Calculated properties

1. Sn6C5Ge (space group P3m1): r2SCAN+rVV10 density 6.625 g/cc, mean nearest-neighbor separation 2.217 Å, a 3.649 Å, lattice constant c 18.37 Å, average distance from the Sn site to its first coordination shell 2.211 Å
2. Re1 S1 Se3 W1, atomically thin sheet: WC (remark: doubtful) workfunction 4.36 eV
3. ZrGeO4 (zirconium germanate) (space group P-4m2, No. 115): WC (remark: doubtful) harmonic average of the effective mass of holes over crystal directions 1.595 m_0
4. BN (boron nitride) (space group P-6m2, No. 187): rev-vdW-DF2 bulk modulus B 140 GPa [measured: BN (cubic, F-43m): bulk modulus = 369 GPa]
5. Hg1 Mn1 S2 (space group P3m1, No. 156), in the CdMnS2 lattice: DFT-PBE mean nearest-neighbor separation 2.469 Å, average nearest-neighbor distance at the 4-coordinate Hg site 2.564 Å
6. Co1 O9 Sr3 V2 (space group P-3m1, No. 164): DFT-r2SCAN largest single-site spin moment (m_max) 2.690 μB
7. ordered Mg0.2Zn0.8S0.6Se0.4 (space group R3m, No. 160), uniaxial [1-100] strain of +2.4%: DFT-PBE lattice constant c 48.43 Å, density 4.015 g/cc, mean nearest-neighbor separation 2.409 Å, shortest S–neighbor distance in the first coordination shell 2.356 Å, d_max from S to its first coordination shell 2.471 Å, mean transverse strain ε_trans -0.685 %
8. thiospinel CuTi2S4 (space group Fd-3m, No. 227), -1% isotropic strain within the (001) plane: DFT-r2SCAN density 3.881 g/cc, mean nearest-neighbor separation 2.291 Å, shortest Cu–neighbor distance in the first coordination shell 2.232 Å, d_max from Cu to its first coordination shell 2.232 Å, strain along the (001) plane normal 1.049 %
9. monoclinic gallium(III) oxide, +2% isotropic strain within the (001) plane: DFT-PBE energy relative to the unstrained structure 8.202 meV/atom, mean in-plane normal stress in the tension-positive convention 6.154 GPa
10. Al4TeSeS2 (space group P3m1): PBE+D3(BJ) computed lowest direct band-gap energy E_dir 1.142 eV
11. Ag1 F11 Ni1 Zr2 (space group C2/m, No. 12): PBE+U magnetic moment per atom 0.13 μ_B/atom
12. In10SbP3As6 (space group P1): SevenNet-l3i5 (machine-learned potential) atomic volume 29.3 Å^3/atom
13. PbMg2I6 (space group R3m): MACE-MPA-0+D3(BJ) (machine-learned potential) atomic volume 36.1 Å^3/atom
14. Cu6 Ir3 Pt1 (space group P-6m2, No. 187), at 4 GPa: DFT (LDA) near-Fermi-level density of states (DOS, window half-width ≈ 0.2 eV) 0.871 states/eV per atom
15. Mg1 S3 Ti1 (space group P1, No. 1): DFT-r2SCAN average electron effective mass 0.80 m_0
16. Hg4 Pb1 S5 (space group Imm2, No. 44), -1% isotropic strain within the (100) plane: DFT-PBE harmonic average of the effective mass of holes over crystal directions 1.710 m_0, energy relative to the unstrained structure 1.166 meV/atom, mean in-plane normal stress in the tension-positive convention -0.645 GPa
17. Al5P4As (space group Imm2), -3% uniaxial strain along [100]: DFT-r2SCAN computed lowest direct band-gap energy E_dir 1.572 eV
18. Co1 Ir2 Si6 (space group I4/mmm, No. 139): DFT-r2SCAN (remark: doubtful: it includes the strain energy of another functional's geometry) formation energy -0.48 eV/atom
19. ordered PbZr0.5Ti0.5O3 (space group Pmm2, No. 25), Pm starting geometry: DFT-PBEsol ΔE relative to Pmm2 0.00 meV/atom
20. Cd1 Mg1 Se3 Zn1 (space group P3m1, No. 156): DFT (LDA) formation energy -0.77 eV/atom
21. Na3PS2Se2 (space group Fmm2): MACE-MPA-0 (machine-learned potential) (remark: doubtful: it relaxed to a cell whose proportions differ from the given one's by over 8%) atomic volume 23.7 Å^3/atom
22. defect chalcopyrite cadmium gallium telluride, uniaxial [001] strain of +1.5%: DFT-PBEsol atomic volume 31.4 Å^3/atom [measured: unstrained CdGa2Te4 (I-4): volume = 31.32 Å³/atom (diffraction)]
23. B1 In1 N1 Sb1 (space group R3m, No. 160): DFT (LDA) (remark: without LO-TO splitting) highest phonon wavenumber at q = 0 (without LO–TO splitting) 923 cm⁻¹
24. N2 Ta1 V1 (space group Amm2, No. 38), under biaxial strain of +1.6% in the (001) plane, other dimensions fixed: SCAN computed band gap E_g 0.00 eV
25. 14H-silicon carbide: SCAN (remark: doubtful: it includes the strain energy of another functional's geometry) formation energy -0.34 eV/atom [measured: SiC (cubic, beta, F-43m): formation enthalpy = -65.3 kJ/mol, or -0.338 eV/atom (298.15 K)]
26. Cr1 Gd1 Ge3 (space group P6_3/mmc, No. 194): WC magnetic moment per atom 1.65 μ_B/atom
27. η-Cu2In: revPBE atomic volume 16.2 Å^3/atom
28. SiO2 (silica) (space group Pna2_1, No. 33), uniaxial [001] strain of +3.6%: PBE+D3(BJ) harmonic average of the effective mass of holes over crystal directions 2.696 m_0, energy relative to the unstrained structure 3.326 meV/atom, applied uniaxial stress (σ > 0 for tension) 2.375 GPa
29. ordered BiGa0.5In0.5S3 (space group P-6m2, No. 187): DFT-PBEsol density 5.426 g/cc, mean nearest-neighbor separation 2.538 Å, a 4.250 Å, lattice constant c 15.55 Å, average distance from the S site to its first coordination shell 2.606 Å
30. LuScSi2O7 (space group C2), -2.25% uniaxial strain along [100]: LAK computed band gap E_g 5.36 eV
31. Cd3 Mg3 S5 Se1 (space group P3m1, No. 156): DFT-PBEsol formation energy -0.99 eV/atom
32. Ba1 Br1 N1 Na2 (space group P4/mmm, No. 123), +2% isotropic strain within the (110) plane: MACE-MPA-0 (machine-learned potential) energy relative to the unstrained structure 4.150 meV/atom, mean in-plane normal stress in the tension-positive convention 1.216 GPa